{"compound": "Cd₂Al₂Se₃Te₂", "space_group": "P-3m1", "method": "LDA+U", "remark": "doubtful", "mh* (harmonic average over directions) [m0]": 0.590}
{"compound": "SrMgAgBi", "space_group": "F-43m", "method": "vdW-DF3-opt1", "E_form [eV atom⁻¹]": -0.38}
{"compound": "ZrTi₂Al₂", "space_group": "P4/mbm", "method": "DFT-HSE06", "E_form [eV atom⁻¹]": -0.35}
{"compound": "vacancy-ordered double perovskite Cs₂HfI₆", "method": "DFT (LDA)", "E_form [eV atom⁻¹]": -1.81}
{"compound": "CdMgZnSSe₂", "space_group": "Cc", "system": "-0.75% uniaxial strain parallel to [010]", "method": "DFT-r2SCAN", "lattice parameter along the a axis [Å]": 7.164, "length of lattice vector b [Å]": 12.23, "lattice constant c [Å]": 7.153, "crystallographic density Dx [g/cm³]": 4.410, "mean nearest-neighbour distance [Å]": 2.430, "minimum first-shell distance around Zn [Å]": 2.335}
{"compound": "TaNb₃RuN₅", "space_group": "P3m1", "method": "DFT-PBEsol", "E_form [eV atom⁻¹]": -0.88}
{"compound": "SnGeSSe", "space_group": "R3m", "method": "DFT-PBEsol", "remark": "doubtful: the gap is so narrow that the bands may be inverted", "mh* (harmonic average over directions) [m0]": 0.259}
{"compound": "LiVO₃", "space_group": "Cm", "method": "DFT-r2SCAN", "min. optical phonon freq. at Γ (imag. as negative) [cm⁻¹]": 38.55, "mean electronic dielectric constant ε∞": 2.792, "zero-frequency electronic refractive index (directional average)": 1.671}
{"compound": "Mn₃ZnC", "space_group": "Pm-3m", "method": "DFT-PBEsol", "spin polarisation of the electronic states near the Fermi level [%]": -22.87, "largest local magnetic moment (spin contribution) [μ_B]": 1.688, "measured": "ordered moment 1.6 μB (cubic, for Mn, ferromagnetic cubic phase, between 233 K and 380 K)"}
{"compound": "Sc₃Zn", "space_group": "I4/mmm", "method": "DFT-HSE06", "remark": "doubtful: it relaxed to a cell whose proportions differ from the given one's by over 8%", "min. optical phonon freq. at Γ (imag. as negative) [cm⁻¹]": 100.2}
{"compound": "Ba2ZnH6", "space_group": "P-3m1", "system": "+2.4% biaxial strain in the (0001) plane", "method": "TASK", "computed minimum vertical band gap [eV]": 2.805}
{"compound": "Cu2InBSe4", "space_group": "I-4", "method": "WC", "average electron effective mass [m0]": 0.07}
{"compound": "rutile SnO₂", "space_group": "P4₂/mnm", "system": "+1.6% uniaxial strain parallel to [110]", "method": "LAK", "volume [Å³/atom]": 12.4, "measured": "unstrained SnO2 (P42/mnm): volume 11.92 Å³/atom (diffraction)"}
{"compound": "Mn", "space_group": "Fm-3m", "method": "DFT (LDA)", "incompressibility [GPa]": 334, "measured": "Mn (I-43m): bulk modulus 131 GPa (powder, X-ray diffraction in a diamond anvil cell to 42 GPa)"}
{"compound": "Rb₃YI₆", "space_group": "R-3", "method": "DFT-PBEsol", "remark": "doubtful", "average electron effective mass [m0]": 2.36}
{"compound": "Ta₂V₄CN₂", "space_group": "C2", "method": "DFT-r2SCAN", "density of states N(E) averaged over approximately EF ± 0.2 eV [states/eV per atom]": 0.431}
{"compound": "Ca₂HfZrSbP₃", "space_group": "Pm", "method": "r2SCAN+SOC", "computed electronic band gap [eV]": 0.00}
{"compound": "InGaBi₂", "space_group": "Pmm2", "method": "DFT-PBEsol", "remark": "doubtful", "mean Fermi speed [10⁵ m/s]": 9.302}
{"compound": "Rb2ZnGeSe4", "space_group": "I-42m", "system": "-1% biaxial strain in the (100) plane", "method": "BEEF-vdW", "strain energy Es [meV per atom]": 1.087, "average in-plane normal stress (+ tensile, − compressive) [GPa]": -0.547}
{"compound": "Pb2AlNbO6", "space_group": "Fm-3m", "method": "DFT-PBEsol", "mh* (harmonic average over directions) [m0]": 0.424, "arithmetic mean of the Voigt and Reuss shear moduli [GPa]": 95.47, "Hill Young's modulus EH [GPa]": 244.4, "elastic stiffness coefficient c11 [GPa]": 291.8, "elastic stiffness coefficient c12 [GPa]": 131.8}
{"compound": "InGe₂NbO₈", "space_group": "I-4m2", "method": "DFT (LDA)", "remark": "doubtful", "mh* (harmonic average over directions) [m0]": 2.711}
{"compound": "Ga₂AlBAs₄", "space_group": "R3m", "method": "AM05", "volume [Å³/atom]": 20.5}
{"compound": "AgTeS", "space_group": "P1", "method": "DFT-HSE06", "computed electronic band gap [eV]": 1.03}
{"compound": "Zn₂Ga₃ScO₈", "space_group": "R-3m", "method": "DFT-r2SCAN", "min. optical phonon freq. at Γ (imag. as negative) [cm⁻¹]": 122.2, "mean electronic dielectric constant ε∞": 3.962, "zero-frequency electronic refractive index (directional average)": 1.990, "optical birefringence (extraordinary minus ordinary)": 0.035}
{"compound": "MoCuAl2", "space_group": "P4/mmm", "method": "SevenNet-l3i5 (machine-learned potential)", "arithmetic mean of the Voigt and Reuss shear moduli [GPa]": 48.69, "Hill Young's modulus EH [GPa]": 133.4, "elastic stiffness coefficient c11 [GPa]": 215.9, "elastic stiffness coefficient c12 [GPa]": 125.5, "elastic stiffness coefficient c13 [GPa]": 163.0, "elastic stiffness coefficient c33 [GPa]": 206.9}
{"compound": "chalcopyrite CdSiP₂", "method": "DFT-HSE06", "volume [Å³/atom]": 21.2}
{"compound": "MgCuZn₂O₄", "space_group": "Pmm2", "method": "DFT (LDA)", "largest local magnetic moment (spin contribution) [μ_B]": 0.557}
{"compound": "NiAs-type MgSe", "system": "+2% (0001) biaxial strain", "method": "DFT-r2SCAN", "volume [Å³/atom]": 21.1}
{"compound": "TaPt₂", "space_group": "I4/mmm", "method": "DFT-r2SCAN", "E_form [eV atom⁻¹]": -0.81}
{"compound": "Cs₂KMoBr₆", "space_group": "Fm-3m", "system": "keeping the Cs₂KMoCl₆ lattice", "method": "DFT-PBEsol", "net magnetization [Bohr magnetons per atom]": 0.30}
{"compound": "Y₄ZrAl₅", "space_group": "P4/mmm", "method": "DFT-PBEsol", "density of states N(E) averaged over approximately EF ± 0.2 eV [states/eV per atom]": 0.564, "elastic stiffness coefficient c11 [GPa]": 77.54, "elastic stiffness coefficient c12 [GPa]": 78.03, "elastic stiffness coefficient c13 [GPa]": 59.24, "elastic stiffness coefficient c33 [GPa]": 98.87, "elastic stiffness coefficient c44 [GPa]": 66.88}
{"compound": "BaSrMgMoO6", "space_group": "F-43m", "system": "at 5 GPa", "method": "DFT-r2SCAN", "volume [Å³/atom]": 12.4}